{"formula": "trigonal Nb6CN2", "sg": "P312", "xc": "optB88-vdW", "volume [Å³/atom]": 13.8}
{"formula": "cubic ordered PbTe0.75Se0.25", "sg": "Pm-3m", "xc": "LDA", "volume [Å³/atom]": 30.8}
{"formula": "FePtNi", "sg": "P3m1", "xc": "PET-OMat-S (machine-learned potential)", "volume [Å³/atom]": 13.1}
{"formula": "rhombohedral In3Te4", "sg": "R-3m", "xc": "PBE+D3(BJ)", "volume [Å³/atom]": 30.1}
{"formula": "orthorhombic Al2GaAs3", "sg": "Imm2", "xc": "MACE-MPA-0 (machine-learned potential)", "volume [Å³/atom]": 23.5}
{"formula": "rock-salt NaBr", "sg": "Fm-3m", "lab value": "volume 26.65 Å³/atom (305 K, diffraction)", "xc": "PBE", "volume [Å³/atom]": 27.5}
{"formula": "SrCa", "sg": "P4/mmm", "xc": "PBE", "volume [Å³/atom]": 48.7}
{"formula": "cubic CsKO", "sg": "F-43m", "xc": "MACE-MPA-0 (machine-learned potential)", "volume [Å³/atom]": 27.2}